DFT results

| compound | symmetry | case | observed | theory | remark | result |
|---|---|---|---|---|---|---|
| trigonal Pd₃Cu | P3̄m1 | - | - | r²SCAN | - | crystal density 11.22 g cm⁻³; signed distance to the hull of all other phases (positive above) 15 meV atom⁻¹; E_coh 4.09 eV per atom; DOS at the Fermi level 1.11 per eV per atom |
| triclinic Na₈Mg₉Al₆SiP₁₆ | P1 | - | - | DD-r2SCANH | - | theoretical bandgap energy 2.85 eV |
| monoclinic V₂O₅ | C2/m | - | V2O5 (Pmmn): smallest direct gap 2.3 eV (powder, diffuse reflectance) | HSE06 | - | theoretical smallest direct band-gap energy E_g,dir 3.31 eV |
| trigonal BaBi₂Te₂O₁₂ | P3̄ | - | - | r2SCAN+rVV10 | - | shear elastic modulus 17 GPa; modulus of elasticity in tension 46 GPa |
| cubic Ca₂₄Sn₃PoO₃₂ | Pm3̄m | - | - | r²SCAN | - | shear elastic modulus 69 GPa; modulus of elasticity in tension 171 GPa |
| monoclinic TiCrC₂ | P2₁/m | - | - | r²SCAN | the magnetic order is undecided | maximum local magnetic moment 1.69 Bohr magnetons; magnetisation μ_0M 0.00 T; abs(P(E_F)) 0.00 %; magnetic energy difference ΔE = E_other − E_FM (lowest-energy other order) -2 meV per magnetic atom |
| rhombohedral ZnScAlO₄ | R3m | - | - | r²SCAN | - | V/N 10.8 A^3/atom |
| tetragonal LiBe₂BO₄ | I4̄2m | - | - | an optimally tuned hybrid | - | theoretical bandgap energy 10.48 eV |
| orthorhombic La₂ScZrNi₄ | Pmm2 | - | - | r²SCAN | - | bulk modulus 62 GPa |
| monoclinic NaSrSbO₄ | P2₁/c | (102) face | - | r²SCAN | - | E_surf 0.83 J m-2 |
| ZnBe3Te4 | Pmn21 | - | - | r²SCAN | - | high-frequency dielectric constant ε_∞ (r2SCAN) 7.07 |
| Hf4WC5 | P63/mmc | (10-13) surface | - | r²SCAN | perhaps lowered by a distortion | E_surf 3.03 J m-2 |
| triclinic MgMn₂Si₄O₁₂ | P1̄ | - | - | r2SCAN+U+rVV10 | - | enthalpy of formation -2.81 eV per atom |
| tetragonal MgAl₂GeN₄ | I4̄2m | - | - | r²SCAN | - | shear elastic modulus 109 GPa; modulus of elasticity in tension 275 GPa |
| orthorhombic HfBi₂ | Pnnm | (100) face | - | r2SCAN+rVV10 | - | E_surf 0.88 J m-2 |
| orthorhombic ZnBeTe₂ | Pna2₁ | - | - | HSE06+D3 | - | theoretical bandgap energy 2.66 eV |
| Ta2CCl | R-3m | - | - | r²SCAN | - | V/N 15.4 A^3/atom |
| monoclinic Na₂CdSiSe₄ | C2 | - | - | HSE06+D3 | - | theoretical bandgap energy 2.86 eV |
| cubic Os₂TaAl | Fm3̄m | (110) face | - | r2SCAN+rVV10 | - | WF 4.87 eV |
| tetragonal SrLa₅Al₈Th₂O₂₄ | P4̄m2 | neutral Vac_O | - | r²SCAN | - | total magnetic moment change ΔM upon vacancy formation 0.00 Bohr magnetons |
| hexagonal Ho₇Pt₃ | P6₃mc | - | - | r²SCAN | - | crystal density 11.17 g cm⁻³; DOS at the Fermi level 1.094 per eV per atom |
| monoclinic ErOF | P2₁/c | - | - | HSE06 | 4f levels left out | theoretical smallest direct band-gap energy E_g,dir 6.74 eV; theoretical fundamental gap including spin–orbit effects 6.60 eV |
| monoclinic Bi₂Si₂O₇ | C2/m | B_Si | - | r2SCAN, against HSE06's band edges | - | depth ΔE of the deepest defect level from the closer of E_c and E_v 0.83 eV; acceptor level above the VBM 0.83 eV |
| Th2Ni11Zn6 | R-3m | (01-11) surface, no spin | - | r²SCAN | - | E_surf 1.67 J m-2 |